Calculated properties

Crystal & Symmetry & Case & Theory & Remark & Result & observed \\
\hline
rhombohedral Ga₂InO₆Y & R3 & - & GGA-PBE & doubtful & hole mass (harmonic mean over directions) 3.015 m_e & - \\
monoclinic Bi₃SbTe₆ & Pm & +3% biaxial strain in the (001) plane & GFN1-xTB (tight binding) & - & volume 30.8 Å³/atom & - \\
tetragonal Cr₂FeNRu & P4/mmm & - & SevenNet-l3i5 (machine-learned potential) & - & bulk modulus 157 GPa & - \\
tetragonal C₂GePb & P-4m2 & -1% uniaxial strain along [110] & PET-OMat-S (machine-learned potential) & - & volume 15.2 Å³/atom & - \\
tetragonal Al₂NP & P-4m2 & - & GGA-PBE & - & lowest optical phonon at the zone centre (negative if imaginary) 211.7 cm⁻¹ & - \\
monoclinic O₃Pb₂ & P2₁/c & +3.6% uniaxial strain along [100] & GGA-PBEsol & - & volume 15.6 Å³/atom & unstrained O3Pb2 (P21/c): volume = 15.28 Å³/atom (diffraction) \\
wurtzite ZnS & P63mc & - & GW (G0W0 from PBE) & - & calculated band gap 3.43 eV & band gap = 3.91 eV (2H, 2 K, gap at Gamma) \\
vacancy-ordered double perovskite Rb2HfCl6 & Fm-3m & - & GGA-PBE & - & volume 30.6 Å³/atom & - \\